At the PET-OMAD-S (machine-learned potential) level, purple plague (AuAl2) in Fm-3m shows a longitudinal acoustic velocity (polycrystalline average) of 4.414 km/s, a polycrystalline transverse sound velocity of 2.171 km/s and a Θ_D (elastic) of 276.7 K. When it is measured, the Debye temperature is 297 K (CaF2 type, calorimetric, from 1.4-4.2 K heat capacity, low-temperature calorimetry).
According to MACE-MPA-0 (machine-learned potential), Cu2HgZr in Fm-3m, no. 225 has a longitudinal acoustic velocity (polycrystalline average) of 4.189 km/s, a polycrystalline transverse sound velocity of 2.146 km/s and a Θ_D (elastic) of 280.9 K.
According to PET-OMAD-S (machine-learned potential), Ag3Hg in Pm-3m, no. 221 has a longitudinal acoustic velocity (polycrystalline average) of 3.559 km/s, a polycrystalline transverse sound velocity of 1.671 km/s and a Θ_D (elastic) of 215.7 K.
According to PET-MAD-S 1.6 (machine-learned potential), CuTe in F-43m, no. 216 has a longitudinal acoustic velocity (polycrystalline average) of 3.619 km/s, a polycrystalline transverse sound velocity of 1.520 km/s and a Θ_D (elastic) of 175.2 K.
At the r2SCAN level, rock-salt SeSn shows a longitudinal acoustic velocity (polycrystalline average) of 4.000 km/s, a polycrystalline transverse sound velocity of 2.314 km/s and a Θ_D (elastic) of 254.1 K. Experimentally, SeSn (Pnma) has a transverse speed of sound of 1250 m/s (ultrasonic pulse echo) and a Debye temperature of 189 K (polycrystal, calorimetric, T^3 term of the low-temperature heat capacity). Experimentally, SeSn (α, Pnma) has a longitudinal speed of sound of 2717 m/s.
At the PET-OMat-S (machine-learned potential) level, La2O6TiV in Fm-3m, no. 225 shows a longitudinal acoustic velocity (polycrystalline average) of 6.423 km/s, a polycrystalline transverse sound velocity of 3.131 km/s and a Θ_D (elastic) of 451.3 K.
According to MACE-MPA-0 (machine-learned potential), Cd3Pd in Pm-3m, no. 221 (lattice parameters set to PdAu3 values) has a longitudinal acoustic velocity (polycrystalline average) of 4.107 km/s, a polycrystalline transverse sound velocity of 1.851 km/s and a Θ_D (elastic) of 240.1 K.
According to GFN1-xTB (tight binding), AlGa2In2P5 in C222, no. 21 has a longitudinal acoustic velocity (polycrystalline average) of 5.460 km/s, a polycrystalline transverse sound velocity of 2.904 km/s and a Θ_D (elastic) of 337.2 K.
According to MACE-MPA-0 (machine-learned potential), HfN4Nb3 in Pm-3m, no. 221 has a longitudinal acoustic velocity (polycrystalline average) of 6.540 km/s, a polycrystalline transverse sound velocity of 2.734 km/s and a Θ_D (elastic) of 411.3 K.
At the PET-OMat-S (machine-learned potential) level, B2 CuTi shows a longitudinal acoustic velocity (polycrystalline average) of 5.206 km/s, a polycrystalline transverse sound velocity of 2.412 km/s and a Θ_D (elastic) of 331.2 K. Measurements on Cu0.5Ti0.5 (alloy, amorphous) find a Debye temperature of 326 K (calorimetric, melt-spun ribbon, from low-temperature T^3 term, pulse calorimetry).
According to PBEsol, CuAu-ordered GaAlAs2 in P-4m2 has a longitudinal acoustic velocity (polycrystalline average) of 5.298 km/s, a polycrystalline transverse sound velocity of 3.029 km/s and a Θ_D (elastic) of 353.3 K.
At the PET-OMat-S (machine-learned potential) level, PtPdSi in F-43m (on the lattice of PtCoSi) shows a longitudinal acoustic velocity (polycrystalline average) of 5.556 km/s, a polycrystalline transverse sound velocity of 2.255 km/s and a Θ_D (elastic) of 315.7 K.
According to MACE-MPA-0 (machine-learned potential), zinc-blende HgO has a longitudinal acoustic velocity (polycrystalline average) of 3.037 km/s, a polycrystalline transverse sound velocity of 0.738 km/s and a Θ_D (elastic) of 94.51 K.
At the PET-OMat-S (machine-learned potential) level, Na3Se4SrY in P-43m, no. 215 shows a longitudinal acoustic velocity (polycrystalline average) of 3.661 km/s, a polycrystalline transverse sound velocity of 1.677 km/s and a Θ_D (elastic) of 175.5 K.
At the PBEsol level, InAlSb2 in R3m shows a longitudinal acoustic velocity (polycrystalline average) of 4.007 km/s, a polycrystalline transverse sound velocity of 2.210 km/s and a Θ_D (elastic) of 231.3 K.
According to PBEsol, Al4AsP3 in Amm2, no. 38 has a longitudinal acoustic velocity (polycrystalline average) of 7.220 km/s, a polycrystalline transverse sound velocity of 4.027 km/s and a Θ_D (elastic) of 483.6 K.
At the MACE-MPA-0 (machine-learned potential) level, AgO3Sc in Pm-3m, no. 221 shows a longitudinal acoustic velocity (polycrystalline average) of 5.865 km/s, a polycrystalline transverse sound velocity of 2.366 km/s and a Θ_D (elastic) of 340.5 K.
According to EAM (force field), Al2CoFe in Fm-3m, no. 225 has a longitudinal acoustic velocity (polycrystalline average) of 5.734 km/s, a polycrystalline transverse sound velocity of 2.723 km/s and a Θ_D (elastic) of 386.2 K.
At the PET-OMat-S (machine-learned potential) level, cubic perovskite CaCl3Cs shows a longitudinal acoustic velocity (polycrystalline average) of 3.835 km/s, a polycrystalline transverse sound velocity of 2.168 km/s and a Θ_D (elastic) of 224.5 K.
At the PET-OMAD-S (machine-learned potential) level, rock-salt PbSe in Fm-3m shows a longitudinal acoustic velocity (polycrystalline average) of 3.027 km/s, a polycrystalline transverse sound velocity of 1.609 km/s and a Θ_D (elastic) of 175.4 K. As measured, it has a longitudinal speed of sound of 3220 m/s (NaCl type), a transverse speed of sound of 1750 m/s (300 K, ultrasonic pulse-echo) and a Debye temperature of 141 K (rock-salt).
At the MACE-MPA-0 (machine-learned potential) level, Mg4N4V in P-43m, no. 215 shows a longitudinal acoustic velocity (polycrystalline average) of 8.708 km/s, a polycrystalline transverse sound velocity of 5.059 km/s and a Θ_D (elastic) of 723.9 K.
At the PBE level, CuO2Zn in P-4m2, no. 115 shows a longitudinal acoustic velocity (polycrystalline average) of 5.462 km/s, a polycrystalline transverse sound velocity of 2.273 km/s and a Θ_D (elastic) of 334.1 K.
According to PET-MAD-S 1.6 (machine-learned potential), MoNb7 in Pm-3, no. 200 has a longitudinal acoustic velocity (polycrystalline average) of 4.856 km/s, a polycrystalline transverse sound velocity of 2.382 km/s and a Θ_D (elastic) of 304.1 K.
At the GFN1-xTB (tight binding) level, Ru in Fm-3m, no. 225 shows a longitudinal acoustic velocity (polycrystalline average) of 5.901 km/s, a polycrystalline transverse sound velocity of 3.554 km/s and a Θ_D (elastic) of 485.0 K. Experimentally, Ru (P63/mmc) has a transverse speed of sound of 3668 m/s (polycrystal, 293 K) and a Debye temperature of 555 K (compiled low-temperature limit). Experimentally, Ru (hcp, P63/mmc) has a longitudinal speed of sound of 6534 m/s.